{"compound": "Li3Tl2NiO6", "space_group": "C2/m", "method": "r2SCAN+U shifted to the HSE06 gap", "n (λ = 589 nm, E at 42° to c)": 2.29, "refractive index along the b axis at 589 nm": 2.43, "refractive index at 589 nm in a direction 25° from the a axis": 2.53}
{"compound": "FeGeO3", "space_group": "C2/c", "method": "r2SCAN+U shifted to the HSE06 gap", "n (λ = 589 nm, E at 17° to c)": 1.87, "refractive index along the b axis at 589 nm": 1.89, "refractive index at 589 nm in a direction 39° from the a axis": 1.94}
{"compound": "C12H14Cl2N2OSZn", "space_group": "P-1", "method": "r2SCAN+rVV10 shifted to the HSE06 gap", "refractive index at 589 nm in a direction 31° from the a axis": 1.61, "n (λ = 589 nm, E at 31° to c)": 1.86, "refractive index at 589 nm for light polarized at 45° to b": 2.00}
{"compound": "Na5AuO2(CO3)", "space_group": "Pmm2", "method": "r2SCAN shifted to the HSE06 gap", "refractive index n along [100] at λ = 589 nm": 1.62, "refractive index along the b axis at 589 nm": 1.83, "refractive index along the c axis at 589 nm": 1.69}
{"compound": "Li2CuO2", "space_group": "C2/m", "method": "r2SCAN shifted to the HSE06 gap", "refractive index at 589 nm in a direction 15° from the a axis": 1.75, "n (λ = 589 nm, E at 28° to c)": 1.98, "refractive index at 589 nm for light polarized at 3° to b": 2.15}
{"compound": "Cs3TlNp2O9", "space_group": "P-3m1", "method": "r2SCAN shifted to the HSE06 gap + SOC", "real part of the refractive index at 589 nm with the electric field perpendicular to c": 2.41, "refractive index along the c axis at 589 nm": 2.49}
{"compound": "C22H18CuEr2N2O18", "space_group": "P-1", "method": "r2SCAN+rVV10 shifted to the HSE06 gap", "n (λ = 589 nm, E at 39° to c)": 1.56, "refractive index at 589 nm for light polarized at 14° to b": 1.73, "refractive index at 589 nm in a direction 47° from the a axis": 1.80}
{"compound": "YSbO2S", "space_group": "P2_1/m", "method": "r2SCAN shifted to the HSE06 gap", "refractive index at 589 nm in a direction 38° from the a axis": 2.41, "refractive index along the b axis at 589 nm": 2.49, "n (λ = 589 nm, E at 23° to c)": 2.63}
{"compound": "LaTcO4Cl", "space_group": "C2/m", "method": "r2SCAN shifted to the HSE06 gap", "refractive index along the b axis at 589 nm": 1.88, "refractive index at 589 nm in a direction 10° from the a axis": 2.02, "n (λ = 589 nm, E at 24° to c)": 2.07}
{"compound": "MgFeAlO4", "space_group": "Imma", "method": "r2SCAN+U shifted to the HSE06 gap", "refractive index n along [100] at λ = 589 nm": 1.92, "refractive index along the b axis at 589 nm": 1.90, "refractive index along the c axis at 589 nm": 1.94}
{"compound": "Cs2PbNb6Cl18", "space_group": "R-3", "method": "r2SCAN+rVV10 shifted to the HSE06 gap", "real part of the refractive index at 589 nm with the electric field perpendicular to c": 1.99, "refractive index along the c axis at 589 nm": 2.08}
{"compound": "CaSn4Te5", "space_group": "I4/mmm", "method": "r2SCAN+rVV10 shifted to the HSE06 gap", "real part of the refractive index at 589 nm with the electric field perpendicular to c": 2.90, "refractive index along the c axis at 589 nm": 4.97}
{"compound": "Na3CeNp2Te6", "space_group": "C2/m", "method": "r2SCAN+rVV10 shifted to the HSE06 gap", "RI (λ = 589 nm, ⊥ ab plane)": 2.73, "refractive index along the b axis at 589 nm": 3.04, "refractive index n along [100] at λ = 589 nm": 3.68}
{"compound": "Li3As", "space_group": "P63/mmc", "method": "r2SCAN shifted to the HSE06 gap", "real part of the refractive index at 589 nm with the electric field perpendicular to c": 2.90, "refractive index along the c axis at 589 nm": 2.98, "observed": "refractive index 2.28 (at 589 nm, only one index listed), refractive index 2.28 (at 589 nm)"}
{"compound": "CrSeS", "space_group": "P-3m1", "method": "r2SCAN+rVV10 shifted to the HSE06 gap", "real part of the refractive index at 589 nm with the electric field perpendicular to c": 4.59, "refractive index along the c axis at 589 nm": 3.55}
{"compound": "Sm3ReO8", "space_group": "P2_1/c", "method": "r2SCAN shifted to the HSE06 gap", "n (λ = 589 nm, E at 8° to c)": 2.44, "refractive index (589 nm, nearly ⊥ bc plane)": 2.47, "refractive index along the b axis at 589 nm": 2.49}
{"compound": "Cs3SmEr2Se6", "space_group": "C2/m", "method": "r2SCAN+rVV10 shifted to the HSE06 gap", "RI (λ = 589 nm, ⊥ ab plane)": 2.36, "refractive index along the b axis at 589 nm": 2.46, "refractive index n along [100] at λ = 589 nm": 2.46}
{"compound": "AlAsO4", "space_group": "Cmcm", "method": "r2SCAN shifted to the HSE06 gap", "refractive index n along [100] at λ = 589 nm": 1.77, "refractive index along the b axis at 589 nm": 1.77, "refractive index along the c axis at 589 nm": 1.79, "observed": "AlAsO4 (alarsite, P3121): refractive index 1.596 (at 589 nm, in the basal plane); AlAsO4 (alloy, P42/mnm): refractive index 1.95 (at 589 nm, along c)"}
{"compound": "2H-AgAlO2", "method": "r2SCAN shifted to the HSE06 gap", "real part of the refractive index at 589 nm with the electric field perpendicular to c": 2.30, "refractive index along the c axis at 589 nm": 2.20}
{"compound": "Pb2ZnF6", "space_group": "P42/ncm", "method": "r2SCAN shifted to the HSE06 gap", "real part of the refractive index at 589 nm with the electric field perpendicular to c": 1.78, "refractive index along the c axis at 589 nm": 1.75}
{"compound": "AgCu3S2", "space_group": "Ibam", "method": "r2SCAN shifted to the HSE06 gap", "refractive index n along [100] at λ = 589 nm": 2.90, "refractive index along the b axis at 589 nm": 2.77, "refractive index along the c axis at 589 nm": 3.01}
{"compound": "Mg3(BO3)(OH)2F", "space_group": "Pm", "method": "r2SCAN shifted to the HSE06 gap", "refractive index along the b axis at 589 nm": 1.54, "n (λ = 589 nm, E at 59° to c)": 1.57, "refractive index at 589 nm in a direction 30° from the a axis": 1.58}
{"compound": "Na2CaMoF8", "space_group": "Pmmm", "method": "r2SCAN+U shifted to the HSE06 gap", "refractive index n along [100] at λ = 589 nm": 1.60, "refractive index along the b axis at 589 nm": 1.57, "refractive index along the c axis at 589 nm": 1.59}
{"compound": "Na4LiCuF8", "space_group": "Cmmm", "method": "r2SCAN shifted to the HSE06 gap", "refractive index n along [100] at λ = 589 nm": 1.41, "refractive index along the b axis at 589 nm": 1.41, "refractive index along the c axis at 589 nm": 1.44}
{"compound": "Li2Mn2Cl7", "space_group": "C2/m", "method": "r2SCAN+U+rVV10 shifted to the HSE06 gap", "refractive index at 589 nm in a direction 18° from the a axis": 0.21, "refractive index along the b axis at 589 nm": 1.49, "n (λ = 589 nm, E at 21° to c)": 1.56}
{"compound": "C24H14O4", "space_group": "P-1", "method": "r2SCAN+rVV10 shifted to the HSE06 gap", "refractive index (589 nm, nearly ⊥ bc plane)": 1.64, "n (λ = 589 nm, E at 46° to c)": 1.98, "refractive index at 589 nm for light polarized at 39° to b": 2.08}
{"compound": "KTi2Cl6", "space_group": "C2/m", "method": "r2SCAN+U+rVV10 shifted to the HSE06 gap", "refractive index along the b axis at 589 nm": 1.16, "n (λ = 589 nm, E at 21° to c)": 1.78, "refractive index at 589 nm in a direction 20° from the a axis": 1.80}
{"compound": "Fe2Cr3O12", "space_group": "P2_1/c", "method": "r2SCAN+U shifted to the HSE06 gap", "n (λ = 589 nm, E at 22° to c)": 2.37, "refractive index along the b axis at 589 nm": 2.40, "refractive index at 589 nm in a direction 13° from the a axis": 2.40}
{"compound": "Li2YSbS4", "space_group": "Imma", "method": "r2SCAN shifted to the HSE06 gap", "refractive index n along [100] at λ = 589 nm": 3.07, "refractive index along the b axis at 589 nm": 3.00, "refractive index along the c axis at 589 nm": 2.99}
{"compound": "RbBiMgTe3", "space_group": "P2_1/m", "method": "r2SCAN shifted to the HSE06 gap + SOC", "refractive index along the b axis at 589 nm": 2.78, "refractive index at 589 nm in a direction 18° from the a axis": 3.22, "n (λ = 589 nm, E at 35° to c)": 3.55}
{"compound": "Fr4PoSe", "space_group": "P4/mmm", "method": "r2SCAN+rVV10 shifted to the HSE06 gap", "real part of the refractive index at 589 nm with the electric field perpendicular to c": 2.22, "refractive index along the c axis at 589 nm": 2.24}
{"compound": "MnV(PO4)2", "space_group": "P2_1/m", "method": "r2SCAN+U shifted to the HSE06 gap", "refractive index at 589 nm in a direction 42° from the a axis": 1.77, "refractive index along the b axis at 589 nm": 1.68, "n (λ = 589 nm, E at 43° to c)": 2.58}